DFT results

Q: What does LDA give for trigonal Bi<sub>2</sub>PrLi<sub>3</sub> (P-3m1)?
A: The magnetic moment is 0.4 μ_B/atom.

Q: What does PET-OMat-S (machine-learned potential) give for orthorhombic ordered In<sub>0.5</sub>Al<sub>0.25</sub>Ga<sub>0.25</sub>P<sub>0.5</sub>As<sub>0.5</sub> (Ima2)?
A: The total energy with respect to the P2-ordered phase is 5.731 meV atom⁻¹.

Task: estimate the PBE0 result for rhombohedral phosphorus (P) (R-3m) (uniaxial [0001] strain of +2.4%, laterally clamped).
Answer: theoretical energy band gap 4.5 eV
As measured, unstrained P (black phosphorus (orthorhombic), Cmce) has a band gap of 0.33 eV (4.4 K, scanning tunneling spectroscopy).

Task: estimate the LDA result for tetragonal CH<sub>4</sub>N<sub>2</sub>Se (P-42<sub>1</sub>m) (biaxial ε<sub>∥</sub> = +2%, (001) plane) (remark: doubtful: the result may have an error that comes from the set-up or the analysis).
Answer: electron effective mass m* 2.01 mₑ

Q: What does LDA give for LiLuCl4 (I41/a)?
A: The volume per atom is 20 Å³ per atom.

Q: What does PBEsol give for Mg2VO3 (Immm) (-2% uniaxial strain along [010]) (remark: doubtful)?
A: The m<sub>h</sub>* (harmonic average over directions) is 1.951 mₑ.

Q: What does r2SCAN+D3(BJ) give for monoclinic Sn<sub>2</sub>NbSe<sub>6</sub> (C2/m) (under 2 GPa pressure)?
A: The volume per atom is 24 Å³ per atom.

Task: estimate the SOGGA result for tetragonal Sn<sub>2</sub>Ir<sub>2</sub>La (I4/mmm).
Answer: theoretical energy band gap 0.0 eV

Q: What does MACE-MPA-0 (machine-learned potential) give for chalcopyrite AgAlSe2 (I-42d) (+1% uniaxial strain along [001])?
A: The strain energy is 0.194 meV atom⁻¹ and the longitudinal stress in uniaxial tension (+) or compression (−) is 0.251 GPa.

Q: What does PBEsol+SOC give for tetragonal Al<sub>4</sub>NiCoRu<sub>2</sub> (P4mm)?
A: The theoretical energy band gap is 0.0 eV.

Task: estimate the PBEsol result for tetragonal SnZrSe<sub>2</sub>S<sub>2</sub> (P-4).
Answer: volume per atom 29 Å³ per atom

Task: estimate the evGW0@r2SCAN result for rhombohedral Mo<sub>3</sub>S<sub>5</sub>Se (R3).
Answer: theoretical direct band gap 0.929 eV

Q: What does HSE06 give for tetragonal AuPd<sub>2</sub>Pt (P4/mmm)?
A: The elastic stiffness coefficient c<sub>44</sub> is 68.62 GPa.

Q: What does DD-RSH-CAM give for ε-Bi2O3 (Pccn)?
A: The theoretical energy band gap is 3.8 eV.
Measurements on Bi2O3 (α, monoclinic, P21/c) find a band gap of 2.8 eV.

Task: estimate the r2SCAN result for orthorhombic CrVB<sub>2</sub> (Amm2).
Answer: theoretical energy band gap 0.0 eV

Q: What does r2SCAN give for rhombohedral ZnSrGe<sub>2</sub>O<sub>6</sub> (R-3)?
A: The volume per atom is 13 Å³ per atom.

Task: estimate the SevenNet-l3i5 (machine-learned potential) result for ScPdSb2 (P4/nmm).
Answer: Voigt–Reuss–Hill shear modulus 14.29 GPa, Hill-averaged Young's modulus 40.04 GPa, elastic stiffness coefficient c<sub>11</sub> 90.76 GPa, elastic stiffness coefficient c<sub>12</sub> 53.53 GPa, elastic stiffness coefficient c<sub>13</sub> 56.34 GPa and elastic stiffness coefficient c<sub>33</sub> 95.56 GPa

Task: estimate the r2SCAN result for hexagonal Ni<sub>4</sub>CoSr (P-6m2) (in the SrPtNi<sub>4</sub> lattice).
Answer: ⟨d<sub>NN</sub>⟩ 2.572 angstrom and avg. NN distance at the Co site (6 neighbors) 2.493 angstrom

Q: What does WC give for Au6InSb (I4/mmm)?
A: The electronic density of states near the Fermi level (within about 0.2 eV) is 0.286 states/eV per atom, the Voigt–Reuss–Hill shear modulus is 21.76 GPa, the Hill-averaged Young's modulus is 61.98 GPa, the elastic stiffness coefficient c<sub>12</sub> is 72.27 GPa, the elastic stiffness coefficient c<sub>13</sub> is 125.2 GPa and the elastic stiffness coefficient c<sub>33</sub> is 205.2 GPa.

Q: What does MACE-MPA-0 (machine-learned potential) give for rhombohedral ordered Cd<sub>0.875</sub>Zn<sub>0.125</sub>Se<sub>0.125</sub>Te<sub>0.875</sub> (R3m) (biaxial ε<sub>∥</sub> = -2%, (0001) plane)?
A: The strain energy is 6.003 meV atom⁻¹ and the average in-plane stress (tensile positive) is -1.408 GPa.

Q: What does PET-OMat-S (machine-learned potential) give for cubic Fe<sub>2</sub>MnSi (Pm-3m) (remark: not the ground state)?
A: The ΔE<sub>f</sub> is -0.3 eV atom⁻¹.

Q: What does r2SCAN+SOC give for orthorhombic RhTa (Pmma) (remark: doubtful: it includes the strain energy of another functional's geometry)?
A: The ΔE<sub>f</sub> is -0.5 eV atom⁻¹.

Task: estimate the HSE06 result for tetragonal MgLiAsO<sub>4</sub> (I-4).
Answer: theoretical direct band gap 6.327 eV and m<sub>h</sub>* (harmonic average over directions) 4.274 mₑ

Q: What does HSE06 give for Sc2Pd6B (Fm-3m)?
A: The ΔE<sub>f</sub> is -1.0 eV atom⁻¹.

Task: estimate the PBEsol result for Zr3W2 (I4/mmm).
Answer: electronic density of states near the Fermi level (within about 0.2 eV) 1.517 states/eV per atom, Voigt–Reuss–Hill shear modulus 36.83 GPa, Hill-averaged Young's modulus 101.3 GPa, elastic stiffness coefficient c<sub>11</sub> 197.0 GPa, elastic stiffness coefficient c<sub>12</sub> 120.8 GPa and elastic stiffness coefficient c<sub>13</sub> 102.4 GPa

Task: estimate the HLE17 result for monoclinic AlCsS<sub>2</sub> (C2/c) (-1.5% [010] uniaxial strain) (remark: doubtful).
Answer: m<sub>h</sub>* (harmonic average over directions) 3.101 mₑ

Task: estimate the r2SCAN+rVV10 result for Mn3Sn (Pm-3n) (remark: not the ground state).
Answer: volume per atom 17 Å³ per atom
Experimentally, Mn3Sn (P63/mmc) has a volume of 15.77 Å³/atom (diffraction).

Q: What does PET-OMAD-S+D3(BJ) (machine-learned potential) give for zircon-type ScVO4 (I41/amd) (+2% biaxial strain in the (001) plane)?
A: The volume per atom is 12 Å³ per atom.
Measurements on unstrained ScVO4 (I41/amd) find a volume of 11.72 Å³/atom (diffraction).

Q: What does HSE06+D3 give for tetragonal oxygen (O) (P4<sub>2</sub>/mnm) (under 4 GPa pressure)?
A: The volumetric change is -28.80 %.

Q: What does HSE06 give for trigonal Mo<sub>3</sub>NbSSe<sub>7</sub> (P3m1) (biaxial ε<sub>∥</sub> = -0.8%, (0001) plane)?
A: The theoretical energy band gap is 0.0 eV.

Task: estimate the r2SCAN+D3(BJ) result for tetragonal Bi<sub>2</sub>CuAuO<sub>2</sub>S<sub>2</sub> (P-4m2) (in the AgCuBi<sub>2</sub>O<sub>2</sub>S<sub>2</sub> lattice).
Answer: ⟨d<sub>NN</sub>⟩ 2.439 angstrom and avg. NN distance at the Au site (8 neighbors) 2.653 angstrom

Task: estimate the PET-MAD-S 1.6 (machine-learned potential) result for rhombohedral Nb<sub>6</sub>C<sub>3</sub>N (R3).
Answer: ΔE<sub>f</sub> -0.8 eV atom⁻¹